DFT results

Compound, Space group, System, expt., Functional, Remark, Result
GeBi2Sb2Te7, "P3m1, #156", "neutral vacant tellurium site (site 7 of 7), calculated in a cell of 48 atoms", -, rVV10, -, average outward relaxation of the first-neighbor shell around the defect -0.235 Å; largest displacement of a host atom 0.732 Å
HfTa2Nb2C5, "Imm2, #44", "(010)-oriented surface, slab thickness = 9.0 Å", -, PBEsol, "doubtful: the k-mesh, or the interpolation on it, may be too coarse", electronic DOS in a window of about ±0.2 eV centered on the Fermi energy 0.281 states/eV per atom
ScVGe2Si2, "Amm2, #38", "(010)-oriented surface, slab thickness = 3.6 Å", -, PBE, -, calculated band-gap energy 0.00 eV
In2WO6, "P4_2/mnm, #136", "(001)-oriented surface, slab thickness = 19.3 Å", -, PBE, -, IP 4.78 eV
ScTaO4, C2/c, "(010) surface, 5.4 Å film", -, r2SCAN, -, CBM depth below vacuum 2.51 eV
KGaF4, I-4m2, "(100) surface, 14.9 Å film", -, LAK, -, IP 9.09 eV
Co2PAs, "Pmn2_1, #31", -, -, SevenNet-l3i5 (machine-learned potential), -, E_form -0.47 eV per atom
GaBP2, "P3m1, #156", "(11-20)-oriented surface, slab thickness = 7.1 Å", -, HSE06@PBE, -, calculated band-gap energy 1.66 eV
beta-ZrSi, "Cmcm, #63", -, -, LDA, doubtful, average vF 4.912 10⁵ m/s
KNa3, "Fm-3m, #225", -, -, PBEsol, doubtful, alloy formation energy referenced to the Im-3m phases of potassium and sodium 17.74 meV/atom
Li4AgCl5, "I4/mmm, #139", -, -, PET-MAD-S 1.6 (machine-learned potential), -, elastic tensor component C44 17.01 GPa; Voigt-Reuss-Hill Poisson ratio ν_VRH 0.302; longitudinal acoustic velocity (polycrystalline average) 4.603 km s⁻¹; shear sound speed (polycrystalline) 2.451 km s⁻¹; Debye temperature derived from elastic moduli 309.5 K
Ti2Cu, I4/mmm, -, formation enthalpy -24.6 kJ/mol (calorimetry), PBEsol, -, E_form -0.13 eV per atom
TiSnSe, "P3m1, #156", "phosphorus atom occupying a selenium lattice site, 1 out of 9", -, PBE, -, electronic DOS in a window of about ±0.4 eV centered on the Fermi energy 0.616 states/eV per atom
CaNiGeH, "P4/nmm, #129", "gallium atom occupying a germanium lattice site, x_Ga = 12.5%", -, PBEsol, -, "unit cell dimension a 3.939 Å; c lattice constant 7.600 Å; doped-site bond distance d_avg, averaged over the 4 nearest neighbours 2.353 Å; change in cell volume per atom 0.095 %"
Ga2S3, "Imm2, #44", "(110)-oriented surface, slab thickness = 13.7 Å", -, LDA, -, average nearest-neighbour interatomic distance 2.231 Å; vertical distance between the film's topmost and bottommost nuclei 12.78 Å; minimum interatomic distance 2.170 Å
RuNi3, Pmmn, -, -, optB88-vdW, doubtful: it includes the strain energy of another functional's geometry, E_form 0.13 eV per atom
SnPtS4, "P2/m, #10", "2D slab, 1L nanosheet", -, PBE0@PBE, -, IP 7.08 eV
sulvanite-type Cu3VSe4, -, -, -, PBE, doubtful, ε(0) 8.6
HgZnSeTe, "R3m, #160", "neutral tellurium on the zinc site, 28-atom supercell, referenced to the pure elements", -, LDA, doubtful, energy of formation 1.80 eV
TaSnS4, "P-3m1, #164", "neutral tin on the sulfur site (next to 3 Ta), 24-atom supercell, referenced to the pure elements", -, r2SCAN+D3(BJ), -, energy of formation 3.03 eV
Ti3Pb, P63/mmc, -, -, PBEsol, -, E_form -0.12 eV per atom
rutile VO2, P42/mnm, "Sb substituting for V, 1 in 8", -, PBEsol, doubtful, substitution energy 3.41 eV
Hf3CN2, "P2_1/m, #11", -, -, revTPSS, doubtful: it includes the strain energy of another functional's geometry, E_form -1.67 eV per atom
Pb2SSe, R-3m, under +1.5% of biaxial strain in the (0001) plane ({111} on the underlying cubic axes), -, PBE, -, calculated highest occupied to lowest unoccupied eigenvalue gap 0.025 eV
AlS, -, "cadmium atom occupying an aluminum lattice site in a sheet, 1 out of 18", -, r2SCAN, -, "unit cell dimension a 3.608 Å; separation of the outermost nuclei along the surface normal 4.689 Å; doped-site bond distance d_avg, averaged over the 4 nearest neighbours 2.578 Å; per-atom area change ΔA/A0 1.694 %"
CaGe, "Cmcm, #63", -, -, r2SCAN, doubtful, average vF 4.047 10⁵ m/s
TaC, "P6_3mc, #186", "neutral vacant carbon site (site 2 of 2), calculated in a cell of 32 atoms", -, r2SCAN, -, electronic DOS in a window of about ±0.4 eV centered on the Fermi energy 0.396 states/eV per atom
Al, -, "(001)-oriented surface, slab thickness = 8.0 Å", -, optB88-vdW, doubtful, electronic DOS in a window of about ±0.2 eV centered on the Fermi energy 0.497 states/eV per atom
TiCoCuAl, P4mm, -, -, RPBE, -, E_form -0.33 eV per atom
AlInB4N6, "Cm, #8", -, -, PBE, doubtful: the cell and its end members may not have kept one structure, energy relative to the composition-weighted average of AlB2N3 and InB2N3 in their Cm forms 17.05 meV/atom
YAuCu4, "F-43m, #216", "neutral yttrium on the copper site, calculated in a cell of 24 atoms", -, PBE, -, electronic DOS in a window of about ±0.4 eV centered on the Fermi energy 0.393 states/eV per atom
AlB2-type YB2, P6/mmm, "N substituting for B, under -1% of biaxial strain in the (0001) plane, 1 in 16", -, LDA, -, electronic DOS in a window of about ±0.4 eV centered on the Fermi energy 0.308 states/eV per atom